Calculated properties

When Sr<sub>2</sub>CuO<sub>2</sub>Br [R-3m] is calculated with HSE06, the computed largest eigenvalue gap in the neighborhood of the Fermi level is 4.216 eV and the computed HOMO-LUMO gap is 4.216 eV.
We ran r²SCAN-L on neutral H<sub>i</sub> in KAuI<sub>4</sub> [P2<sub>1</sub>/c] (24-atom supercell) and found that its computed largest eigenvalue gap in the neighborhood of the Fermi level is 1.649 eV and its computed HOMO-LUMO gap is 0.000 eV.
We ran CAM-B3LYP on ScAl2N3 [I-4m2] and found that its computed largest eigenvalue gap in the neighborhood of the Fermi level is 6.788 eV and its computed HOMO-LUMO gap is 6.788 eV.
When Ca<sub>Ta</sub> in trirutile ZnTa<sub>2</sub>O<sub>6</sub> (1 of 8 replaced) is calculated with M06 (remark: doubtful: the run may have ended in a false, metastable or unconverged electronic or spin state), the computed largest eigenvalue gap in the neighborhood of the Fermi level is 3.924 eV, the net magnetic moment of the simulation cell (spin only) is 1 Bohr magnetons and the largest single-site spin moment (m<sub>max</sub>) is 0.336 Bohr magnetons. In the lab, undoped ZnTa2O6 (Pbcn) shows a band gap of 4.36 eV.
When Ba2PoMnO6 [Fm-3m] is calculated with r2SCAN (remark: not the ground state), the computed largest eigenvalue gap in the neighborhood of the Fermi level is 0.980 eV and the computed HOMO-LUMO gap is 0.980 eV.
When neutral V<sub>At</sub> in MgH<sub>4</sub>O<sub>2</sub>At<sub>2</sub> [C2/m] (36-atom supercell) is calculated with HSE06, the computed largest eigenvalue gap in the neighborhood of the Fermi level is 2.236 eV, the computed HOMO-LUMO gap is 0.480 eV, the net magnetic moment of the simulation cell (spin only) is 1 Bohr magnetons and the largest single-site spin moment (m<sub>max</sub>) is 0.097 Bohr magnetons.
We ran HSE06 on YZnAsO [R-3m] and found that its computed largest eigenvalue gap in the neighborhood of the Fermi level is 1.501 eV and its computed HOMO-LUMO gap is 1.501 eV. When YZnAsO (P4/nmm) is measured, the band gap is 1.9 eV (optical).
We ran HSE06 on LuVO<sub>4</sub> [Cmcm] and found that its computed largest eigenvalue gap in the neighborhood of the Fermi level is 4.864 eV and its computed HOMO-LUMO gap is 4.864 eV. Measurements on LuVO4 (I41/amd) find a band gap of 3.79 eV (normal-incidence reflectance maximum).
We ran HSE06 on Ge<sub>Sb</sub> (site 3 of 3) in Ga<sub>2</sub>AlAsSb<sub>2</sub> [P2] (1 of 8 replaced) and found that its computed largest eigenvalue gap in the neighborhood of the Fermi level is 0.891 eV and its computed HOMO-LUMO gap is 0.000 eV.
When Pd substituting for Cu in MgCu2SiS4 [Pmn21] (1 in 8) is calculated with r2SCAN, the computed largest eigenvalue gap in the neighborhood of the Fermi level is 1.785 eV and the computed HOMO-LUMO gap is 0.298 eV. Experimentally, undoped MgCu2SiS4 (Pmn21) has a band gap of 3.2 eV (powder, UV/Vis/NIR diffuse reflectance).
When Cs<sub>2</sub>PdSeTe [Cm] is calculated with HISS, the computed largest eigenvalue gap in the neighborhood of the Fermi level is 1.837 eV and the computed HOMO-LUMO gap is 1.837 eV.
When Te substituting for Ag in AgC2N3 [Pnma] (1 in 8) is calculated with HSE06 (remark: doubtful: the run may have ended in a false, metastable or unconverged electronic or spin state), the computed largest eigenvalue gap in the neighborhood of the Fermi level is 3.046 eV, the computed HOMO-LUMO gap is 0.000 eV and the largest single-site spin moment (m<sub>max</sub>) is 0.216 Bohr magnetons.
We ran HSE06 on Se<sub>Te</sub> in Cd<sub>3</sub>ZnS<sub>3</sub>Te [R3m] (1 of 4 replaced) and found that its computed largest eigenvalue gap in the neighborhood of the Fermi level is 1.808 eV and its computed HOMO-LUMO gap is 1.808 eV.
When Sb<sub>Mg</sub> (next to 3 Se and 1 Te) in Mg<sub>2</sub>Cd<sub>4</sub>Se<sub>3</sub>Te<sub>3</sub> [Cm] (1 of 6 replaced) is calculated with HSE06, the computed largest eigenvalue gap in the neighborhood of the Fermi level is 0.877 eV, the computed HOMO-LUMO gap is 0.766 eV, the net magnetic moment of the simulation cell (spin only) is 1 Bohr magnetons and the largest single-site spin moment (m<sub>max</sub>) is 0.395 Bohr magnetons.
When Zn substituting for Co in AuCoO2 [P63/mmc] (1 in 8) is calculated with HSE06 (remark: doubtful), the computed largest eigenvalue gap in the neighborhood of the Fermi level is 1.232 eV, the net magnetic moment of the simulation cell (spin only) is 0.000 Bohr magnetons and the largest single-site spin moment (m<sub>max</sub>) is 0.000 Bohr magnetons.
When BaCdP2O7 [P-1] is calculated with B3LYP, the computed largest eigenvalue gap in the neighborhood of the Fermi level is 5.907 eV and the computed HOMO-LUMO gap is 5.907 eV.
We ran r²SCAN+rVV10 on neutral S<sub>Se</sub> (site 1 of 2) in Pb<sub>7</sub>S<sub>4</sub>Se<sub>3</sub> [C2/m] (42-atom supercell) and found that its computed largest eigenvalue gap in the neighborhood of the Fermi level is 0.585 eV and its computed HOMO-LUMO gap is 0.585 eV.
When neutral V<sub>In</sub> (site 2 of 2) in Y<sub>3</sub>Sc<sub>3</sub>In<sub>2</sub>N<sub>8</sub> [P2/m] (32-atom supercell) is calculated with DD-r²SCANH, the computed largest eigenvalue gap in the neighborhood of the Fermi level is 0.908 eV, the computed HOMO-LUMO gap is 0.000 eV, the net magnetic moment of the simulation cell (spin only) is 3 Bohr magnetons and the largest single-site spin moment (m<sub>max</sub>) is 0.321 Bohr magnetons.
We ran HISS+SOC on Se<sub>O</sub> (site 2 of 3) in Bi<sub>2</sub>Ge<sub>2</sub>O<sub>7</sub> [C2/m] (1 of 21 replaced) and found that its computed largest eigenvalue gap in the neighborhood of the Fermi level is 3.378 eV and its computed HOMO-LUMO gap is 3.378 eV.
When Re substituting for Ge in thortveitite-type Sc2Ge2O7 [C2/m] (1 in 6) is calculated with ωB97X (remark: doubtful), the computed largest eigenvalue gap in the neighborhood of the Fermi level is 7.343 eV.
We ran HSE06 on Li5NbO5 [C2/c] and found that its computed largest eigenvalue gap in the neighborhood of the Fermi level is 5.595 eV and its computed HOMO-LUMO gap is 5.595 eV.
When Br<sub>O</sub> (site 2 of 2) in Ba<sub>2</sub>SrO<sub>3</sub> [Immm] (x_Br = 16.7%) is calculated with PBEsol+D3, the computed largest eigenvalue gap in the neighborhood of the Fermi level is 2.385 eV and the computed HOMO-LUMO gap is 0.000 eV.
We ran r2SCAN on neutral F<sub>i</sub> in CsZnAs [P6<sub>3</sub>/mmc] (24-atom supercell) (remark: doubtful) and found that its computed largest eigenvalue gap in the neighborhood of the Fermi level is 0.825 eV.
We ran HSE06 on Ag<sub>Hg</sub> in Cd<sub>2</sub>HgS<sub>3</sub> [Cc] (1 of 6 replaced) and found that its computed largest eigenvalue gap in the neighborhood of the Fermi level is 1.435 eV and its computed HOMO-LUMO gap is 0.000 eV.
When La substituting for Y (site 2 of 2) in Y2GeMoO8 [I-4] (25% La) is calculated with r2SCAN, the computed largest eigenvalue gap in the neighborhood of the Fermi level is 2.635 eV and the computed HOMO-LUMO gap is 2.635 eV.
When a neutral As interstitial in zinc-blende AlAs [F-43m] (32-atom cell) is calculated with r2SCAN, the computed largest eigenvalue gap in the neighborhood of the Fermi level is 0.469 eV and the computed HOMO-LUMO gap is 0.000 eV. When undoped AlAs (F-43m) is measured, the band gap is 2.2 eV (0 K).
When Ca3RhFeO6 [R-3c] is calculated with HSE06, the computed largest eigenvalue gap in the neighborhood of the Fermi level is 2.576 eV, the computed HOMO-LUMO gap is 2.576 eV and the largest single-site spin moment (m<sub>max</sub>) is 4.102 Bohr magnetons.
When neutral V<sub>Gd</sub> (site 2 of 4) in Gd<sub>2</sub>Ge<sub>2</sub>O<sub>7</sub> [P1] (44-atom supercell) is calculated with HSE06 (remark: doubtful), the computed largest eigenvalue gap in the neighborhood of the Fermi level is 2.837 eV, the computed HOMO-LUMO gap is 0.453 eV, the net magnetic moment of the simulation cell (spin only) is 48 Bohr magnetons and the largest single-site spin moment (m<sub>max</sub>) is 6.952 Bohr magnetons.
We ran HSE06+D3(BJ) on a neutral Te vacancy in Zr2S3Te [C2/m] (36-atom cell) and found that its computed largest eigenvalue gap in the neighborhood of the Fermi level is 0.758 eV and its computed HOMO-LUMO gap is 0.000 eV.
We ran HSE06 on Al substituting for Hg (site 1 of 2) in CuHg2GaS4 [I-4] (1 in 8) and found that its computed largest eigenvalue gap in the neighborhood of the Fermi level is 1.050 eV and its computed HOMO-LUMO gap is 0.000 eV.
We ran evGW@r²SCAN on InAl<sub>3</sub>As<sub>2</sub>Sb<sub>2</sub> [Cm] and found that its computed largest eigenvalue gap in the neighborhood of the Fermi level is 1.282 eV and its computed HOMO-LUMO gap is 1.282 eV.
When BaZnS<sub>2</sub>O<sub>8</sub> [P-3] is calculated with vdW-DF-C09, the computed largest eigenvalue gap in the neighborhood of the Fermi level is 5.295 eV and the computed HOMO-LUMO gap is 5.295 eV.